Computed values

| Formula | Symmetry | Method | Remark | Result | lab value |
|---|---|---|---|---|---|
| trigonal TlCs₃Te₂O₈ | No. 164 | r²SCAN | - | computed least direct gap 3.56 eV; computed band gap with spin-orbit coupling 3.07 eV | - |
| rhombohedral calcium nitride | No. 167 | HSE06 | - | computed least direct gap 1.83 eV; computed band gap with spin-orbit coupling 1.72 eV | Ca3N2 (α, anti-bixbyite, Ia-3): band gap 1.55 eV |
| triclinic In₂(SO₄)₃·5H₂O | No. 2 | r²SCAN+rVV10 | - | computed least direct gap 5.04 eV | - |
| BaBiTe2F | P4/nmm | HSE06 | - | computed least direct gap 1.09 eV; computed band gap with spin-orbit coupling 0.28 eV; computed least direct gap with spin-orbit coupling 0.45 eV | - |
| tetragonal Ca₂Cs₃I₂Br₅ | No. 139 | HSE06 | - | computed least direct gap 5.36 eV; computed band gap with spin-orbit coupling 5.04 eV; computed least direct gap with spin-orbit coupling 5.04 eV | - |
| TlCrS2 | P21/m | HSE06 | - | computed least direct gap 1.22 eV; computed band gap with spin-orbit coupling 1.06 eV | - |
| orthorhombic Cu2GeSe3 | Imm2 | HSE06 | - | computed least direct gap 0.09 eV | band gap 0.78 eV |
| Sr4AsPCl2 | P2/m | r²SCAN+rVV10 | - | computed least direct gap 1.57 eV | - |
| monoclinic Fe₃NaBr₉ | No. 9 | r²SCAN+U+rVV10 | - | computed least direct gap 1.37 eV | - |
| orthorhombic YbLa₂H₈ | No. 71 | HSE06 | - | computed least direct gap 1.13 eV | - |
| orthorhombic Rb₂SOF₄ | No. 63 | HSE06 | - | computed least direct gap 6.56 eV; computed band gap with spin-orbit coupling 6.48 eV | - |
| monoclinic Pu₂CdO₈ | No. 12 | HSE06 | - | computed least direct gap 2.51 eV | - |
| orthorhombic yttrium orthoaluminate | - | GW (G0W0 from r²SCAN) | - | computed least direct gap 8.37 eV; quasiparticle weight at valence top 0.80; quasiparticle weight at conduction bottom 0.84; computed band gap with spin-orbit coupling 8.36 eV; computed least direct gap with spin-orbit coupling 8.36 eV | - |
| rhombohedral TmTlS₂ | No. 166 | HSE06 | 4f levels left out | computed least direct gap 3.28 eV; computed band gap with spin-orbit coupling 1.73 eV; computed least direct gap with spin-orbit coupling 3.12 eV | - |
| orthorhombic BiAg₅S₄ | No. 71 | r²SCAN | - | computed least direct gap 0.82 eV; computed band gap with spin-orbit coupling 0.35 eV | - |
| trigonal TmGdCs₂S₄ | No. 164 | HSE06 | 4f levels left out | computed least direct gap 3.07 eV | - |
| hexagonal Rb₃Cs₃Te₂Se₄ | No. 189 | r²SCAN+rVV10 | - | computed least direct gap 1.10 eV; computed band gap with spin-orbit coupling 0.73 eV | - |
| tetragonal LaBa₂TlF₈ | No. 119 | r²SCAN | - | computed least direct gap 5.45 eV; computed band gap with spin-orbit coupling 5.10 eV | - |
| monoclinic VPaPb₂O₆ | No. 14 | HSE06 | - | computed least direct gap 2.57 eV; computed band gap with spin-orbit coupling 2.46 eV | - |
| Sr2RuTaO6 | C2/m | HSE06 | - | computed least direct gap 1.80 eV | - |
| cubic PaHoBa₂O₆ | No. 225 | HSE06 | 4f levels left out | computed least direct gap 5.51 eV; computed band gap with spin-orbit coupling 5.12 eV; computed least direct gap with spin-orbit coupling 5.16 eV | - |
| triclinic Mo₄UNa₆O₁₈ | No. 2 | HSE06 | - | computed least direct gap 4.26 eV; computed band gap with spin-orbit coupling 4.09 eV; computed least direct gap with spin-orbit coupling 4.10 eV | - |
| trigonal SnZnTeO₆ | No. 163 | HSE06 | - | computed least direct gap 3.48 eV; computed band gap with spin-orbit coupling 3.33 eV; computed least direct gap with spin-orbit coupling 3.49 eV | - |
| panichiite (ammonium hexachlorostannate(IV)) | - | HSE06 | - | computed least direct gap 3.64 eV; computed band gap with spin-orbit coupling 3.62 eV; computed least direct gap with spin-orbit coupling 3.62 eV | - |